Calculated properties

Q: What does PET-OMat-S (machine-learned potential) give for Re$_3$Si$_2$Te$_6$ (P$\bar{3}$1c)?
A: The ΔH$_f$ is 0.30 eV per atom.

Task: estimate the WC result for Mg$_5$Zn (Amm2) (remark: doubtful: it includes the strain energy of another functional's geometry).
Answer: ΔH$_f$ 0.00 eV per atom

Q: What does HSE12s give for CaNi$_2$Sb$_2$ (P4/nmm)?
A: The DOS within ~0.2 eV of E$_F$ is 0.366 states/eV per atom.

Task: estimate the HSE06+D3 result for SiH4 (I-43m).
Answer: calculated smallest direct gap 8.345 eV, elastic constant C$_{11}$ 3.20 GPa, elastic constant C$_{12}$ 3.34 GPa and elastic constant C$_{44}$ 3.71 GPa

Task: estimate the TASK result for LiLuO$_2$ (I4$_1$/amd) (biaxially strained by +1.5% in the (110) plane).
Answer: electron effective mass 0.48 m_e

Task: estimate the r2SCAN result for TiCoRhSi (Cmmm) (under 10 GPa pressure).
Answer: maximum distance from Si to its first-shell neighbors 2.861 Å and relative change in volume ΔV/V$_0$ -3.872 %

Q: What does r2SCAN give for Ag$_8$CuBi$_3$ (P3m1)?
A: The V/N is 21.1 A^3/atom.

Task: estimate the PBEsol result for TiWCo$_9$Cu (R3m) (+0.75% uniaxial deformation along [1$\bar{1}$00]).
Answer: DOS within ~0.4 eV of E$_F$ 1.095 states/eV per atom, spin polarization around the Fermi energy -46.15 %, highest spin moment of any atom 1.359 μ_B, strain-induced change in total energy 0.540 meV atom⁻¹ and uniaxial tensile stress (negative in compression) 2.077 GPa

Q: What does TPSS give for NiCo$_3$Si$_8$ (Cmmm) (biaxially strained by -2.4% in the (001) plane)?
A: The DOS within ~0.4 eV of E$_F$ is 0.264 states/eV per atom.

Task: estimate the PBEsol result for Cd$_3$Be$_2$Se$_4$Te (Imm2).
Answer: isotropic aggregate V$_S$ 2.013 km s⁻¹ and Debye temperature from elastic wave velocities 233.0 K

Task: estimate the r2SCAN+D3(BJ) result for HF$_3$ (P2$_1$/m) (remark: doubtful: it relaxed to a cell whose proportions differ from the given one's by over 8%).
Answer: median optical excitation energy 11.37 eV

Q: What does PBEsol give for Sr2SiGeH12 (R-3m) (+2.4% biaxial strain in the (0001) plane)?
A: The calculated band gap E$_g$ is 0.70 eV.

Q: What does PET-MAD-S 1.6 (machine-learned potential) give for LaCdPb (P6$_3$mc)?
A: The V/N is 28.5 A^3/atom.

Q: What does SCAN give for AlB2-type niobium diboride (P6/mmm) (shear strain of +6.75% between the [1$\bar{1}$00] and [11$\bar{2}$0] directions)?
A: The DOS within ~0.2 eV of E$_F$ is 0.326 states/eV per atom and the avg. Fermi velocity v$_F$ is 8.402 10⁵ m/s.

Task: estimate the PBEsol result for Fe3InSn2 (P6/mmm) (at 16 GPa).
Answer: relative change in volume ΔV/V$_0$ -9.600 %

Task: estimate the PBEsol result for LaCoSiP (P4/nmm) (keeping the LaIrSiP lattice).
Answer: net magnetization 0.09 Bohr magnetons per atom

Q: What does GW (G₀W₀@HSE06) give for InGaN2 (R-3m)?
A: The calculated smallest direct gap is 1.743 eV.
In experiments on In0.5Ga0.5N (alloy, wurtzite, P63mc), the band gap is 1.75 eV (film, 295 K, optical absorption).

Task: estimate the HSE06 result for wurtz-stannite AgCd$_2$GaS$_4$ (biaxially strained by -4.5% in the (001) plane).
Answer: calculated band gap E$_g$ 2.08 eV
When unstrained AgCd2GaS4 (Pmn21) is measured, the band gap is 2.28 eV (single crystal, 297 K, optical absorption edge).

Q: What does HISS give for Cd3Sn2Se2Te3 (C2/m) (on the lattice of Pb3Sn2Se2Te3) (remark: doubtful)?
A: The calculated band gap E$_g$ is 0.50 eV.

Q: What does GLLB-SC give for α-tungsten hexachloride (remark: doubtful)?
A: The harmonic average of the effective mass of holes over crystal directions is 5.033 m_e.

Q: What does WC give for RuCu$_3$Al$_6$ (P3m1)?
A: The DOS within ~0.2 eV of E$_F$ is 0.203 states/eV per atom.

Task: estimate the PBEsol result for ZrNbSiGe (Pmmm).
Answer: V/N 17.0 A^3/atom

Task: estimate the r2SCAN result for In$_2$Ga$_3$AlAs$_6$ (P2).
Answer: V/N 24.5 A^3/atom

Task: estimate the PBEsol result for Mn6Fe3Co2Ni (Cm) (+0.5% biaxial strain in the (001) plane).
Answer: DOS within ~0.4 eV of E$_F$ 1.333 states/eV per atom, strain-induced change in total energy 0.890 meV atom⁻¹ and average in-plane stress (σ$_{xx}$ + σ$_{yy}$)/2 (tensile > 0) 2.759 GPa

Q: What does B3LYP give for ScBiS$_3$ (R3c) (biaxially strained by +2% in the (0001) plane)?
A: The calculated band gap E$_g$ is 2.94 eV.

Q: What does PBEsol give for Zn8SeTe7 (Pmm2) (+1.2% shear strain between [100] and [001])?
A: The median optical excitation energy is 4.457 eV, the strain-induced change in total energy is 0.398 meV atom⁻¹ and the shear component of the stress tensor is 0.399 GPa.

Task: estimate the PBEsol result for MoRh$_6$Ga (P4/mmm) (uniaxial ε_[100] = +2.4%, ε$_⊥$ = 0).
Answer: DOS within ~0.2 eV of E$_F$ 0.706 states/eV per atom, strain-induced change in total energy 11.15 meV atom⁻¹ and uniaxial tensile stress (negative in compression) 10.38 GPa

Task: estimate the B3PW91 result for CaLa$_2$HfO$_6$ (P$\bar{6}$m2).
Answer: calculated smallest direct gap 2.171 eV and median optical excitation energy 10.37 eV

Task: estimate the r2SCAN result for Rb$_3$FeO$_4$ (I4/mmm) (remark: doubtful).
Answer: electron effective mass 2.55 m_e

Task: estimate the r2SCAN result for NiPdPb2O8 (Imm2) (on the lattice of NiPdSn2O8).
Answer: mean nearest-neighbor separation 1.898 Å and average of the 6 shortest interatomic distances from the Pb site 2.083 Å

Q: What does r2SCAN give for LiBiO2 (P63/mmc)?
A: The harmonic average of the effective mass of holes over crystal directions is 1.553 m_e and the median optical excitation energy is 5.711 eV.

Q: What does BEEF-vdW give for Ti4Ru2NiAl9 (P4mm)?
A: The V/N is 15.0 A^3/atom.